DFT results

At the rev-vdW-DF2 level, a freestanding sheet of GeBiSbTe4 (2L, parallel orientation, Te eclipsing Te) shows a lattice constant a of 4.274 Å, an average nearest-neighbor distance of 3.001 Å, a thickness between the outermost atoms of 26.34 Å and an interlayer separation d (center to center) of 15.11 Å. According to r2SCAN+D3(BJ), 1T-titanium diselenide (No. 164) has a lattice constant a of 3.535 Å, a length of lattice vector c of 6.034 Å, a D_calc of 5.234 g/cm³, an average nearest-neighbor distance of 2.546 Å and a mean Se–neighbor distance (3 nearest neighbors) of 2.546 Å. As measured, TiSe2 (P-3m1) has a = 3.536, c = 6.021 Å (powder X-ray diffraction) and a density of 5.26 g/cm³ (hexagonal).